Within Buckingham (force field), fluorite TiO2 (space group Fm-3m) is found to have a volume per atom of 9.3 Å3/atom. As measured, TiO2 (P42/mnm) has a volume of 10.38 Å³/atom (diffraction).